First-principles data

Q: What does Tersoff (force field) give for beta-beryllium oxide (+1.2% biaxial strain parallel to (100))?
A: The cell volume per atom is 8.1 Å^3/atom.
Experiment gives unstrained BeO (P42/mnm) a volume of 6.97 Å³/atom (diffraction).

Task: estimate the PBEsol result for rhombohedral Mg3Rh3In (space group R-3m, rhombohedral).
Answer: cell volume per atom 17.0 Å^3/atom

Task: estimate the r2SCAN result for tetragonal ordered MgSe0.5Te0.5 (space group P4/mmm, tetragonal).
Answer: calculated band gap Eg 1.31 eV

Task: estimate the LDA result for orthorhombic GaAl3N3P (space group Amm2, orthorhombic).
Answer: lowest zone-center optical phonon frequency (negative if imaginary) 95.94 cm^-1

Q: What does optPBE-vdW give for tetragonal KAuGe2 (space group P4/mmm, tetragonal) (remark: doubtful: the gap is so narrow that the bands may be inverted)?
A: The directionally averaged hole effective mass (harmonic mean) is 0.482 m0.

Q: What does HSE06 give for tetragonal La3Hg2 (space group I4/mmm, tetragonal)?
A: The ΔEf is -0.46 eV per atom.

Q: What does N12 give for In3Al4SbAs6 (space group Cm)?
A: The directionally averaged hole effective mass (harmonic mean) is 0.311 m0.

Task: estimate the BLYP result for orthorhombic In4SOTe4 (space group Imm2, orthorhombic).
Answer: calculated band gap Eg 0.46 eV

Q: What does PBEsol give for stannite copper zinc germanium sulfide (space group I-42m, tetragonal)?
A: The calculated band gap Eg is 0.40 eV.
Experiment gives it a band gap of 2.25 eV (stannite, 300 K, direct).

Q: What does PET-MAD-S 1.6 (machine-learned potential) give for monoclinic KNaMg2Si4O10F2 (space group C2/m, monoclinic) (-4.5% [100] uniaxial strain, lateral dimensions fixed)?
A: The strain-induced change in total energy is 17.80 meV atom⁻¹ and the uniaxial tensile stress (negative in compression) is -10.41 GPa.

Task: estimate the HSE06 result for TiMoN2 (space group I41/amd) (on the lattice of TiNbN2).
Answer: calculated band gap Eg 0.00 eV

Task: estimate the HSE06 result for rhombohedral HgCd3S2Se2 (space group R3m, rhombohedral).
Answer: lowest zone-center optical phonon frequency (negative if imaginary) 25.00 cm^-1